Calculated properties

When Ti2N (I41/amd) is measured, the volume is 12.58 Å³/atom (diffraction). PBEsol gives delta′-Ti2N (I41/amd) an atomic volume of 12.3 Å3/atom. r2SCAN gives Al2AsInP2 (Imm2, orthorhombic) an atomic volume of 22.9 Å3/atom. MACE-MPA-0 (machine-learned potential) predicts that ordered Cd0.4Zn0.6Se0.4Te0.6 (R3m, rhombohedral) has an atomic volume of 29.9 Å3/atom. r2SCAN gives Ge2N4Si (P21/m, monoclinic) an atomic volume of 11.7 Å3/atom. SevenNet-0 (machine-learned potential) predicts that AgCo6In4Pd (Pmm2, orthorhombic) has an atomic volume of 17.0 Å3/atom. PBEsol predicts that Ge4TeS3 (Pm-3m) has an atomic volume of 20.9 Å3/atom. PET-MAD-S 1.6 (machine-learned potential) predicts that Ga3NP2 (Cc, monoclinic) has an atomic volume of 16.8 Å3/atom. r2SCAN predicts that C6Ge4SiSn (Cm, monoclinic) has an atomic volume of 12.3 Å3/atom. PET-OMat-S (machine-learned potential) predicts that GeSiW (I4mm, tetragonal) has an atomic volume of 14.5 Å3/atom. r2SCAN predicts that Br6Rb2Te (Fm-3m, cubic) has an atomic volume of 35.6 Å3/atom. r2SCAN predicts that AlIn2GaTe3Se (Immm) has an atomic volume of 26.8 Å3/atom. PBE+D3(BJ) gives ordered HfS0.5Se0.5Te (Cm, monoclinic) an atomic volume of 26.4 Å3/atom. MACE-MPA-0 (machine-learned potential) gives AlGaInO6Sc (Cm, monoclinic) an atomic volume of 11.7 Å3/atom. PBE predicts that SnGeS3Se (C2/m) has an atomic volume of 23.5 Å3/atom. PET-OMAD-S (machine-learned potential) predicts that Ge2SiSn3 (Imm2, orthorhombic) has an atomic volume of 27.8 Å3/atom. r2SCAN predicts that Ge2O8SiZr (Pm, monoclinic) has an atomic volume of 9.8 Å3/atom. Experiment gives AgMg (Pm-3m) a volume of 18.00 Å³/atom (diffraction). PBEsol gives AgMg (R-3m, rhombohedral) an atomic volume of 18.1 Å3/atom. PBE gives CaZrGa2Pb2 (Amm2) an atomic volume of 25.4 Å3/atom. Experimentally, OPb (P4/nmm) has a volume of 19.67 Å³/atom (182 K, diffraction). rev-vdW-DF2 gives α-OPb (P4/nmm, tetragonal) an atomic volume of 20.5 Å3/atom. In experiments on Nb2O5 (C2/c), the volume is 11.91 Å³/atom (diffraction). r2SCAN gives Nb2O5 (Pmmn) an atomic volume of 14.0 Å3/atom. PBEsol predicts that Fe2PbRu (Fm-3m, cubic) has an atomic volume of 14.5 Å3/atom. PBE gives zinc-blende SiGe (F-43m) an atomic volume of 22.0 Å3/atom. MACE-MPA-0 (machine-learned potential) gives Cs2SnBr2I4 (Imm2) an atomic volume of 46.0 Å3/atom. PBE gives Ir3Pt (Pm-3m, cubic) an atomic volume of 14.8 Å3/atom. Experiment gives YTaO4 (P2/c) a volume of 12.21 Å³/atom (diffraction). MACE-MPA-0 (machine-learned potential) predicts that YTaO4 (P21) has an atomic volume of 12.3 Å3/atom. PBE predicts that ordered Sr0.25Ca0.75Pb3 (Im-3m, cubic) has an atomic volume of 31.0 Å3/atom. LDA predicts that Ga2PSb (I-42d) has an atomic volume of 23.4 Å3/atom. PBE gives MoW6 (P-1, triclinic) an atomic volume of 16.1 Å3/atom. PBEsol gives NiPdSi2 (Pmn21, orthorhombic) an atomic volume of 13.3 Å3/atom. When RhBi (P63/mmc) is measured, the volume is 20.55 Å³/atom (diffraction). PBE predicts that NiAs-type RhBi (P63/mmc) has an atomic volume of 21.6 Å3/atom. PBEsol gives Al5Mg (P2/m, monoclinic) an atomic volume of 17.1 Å3/atom. As measured, NbSn2 (Fddd) has a volume of 22.19 Å³/atom (diffraction). PBEsol gives NbSn2 (Fddd) an atomic volume of 21.9 Å3/atom.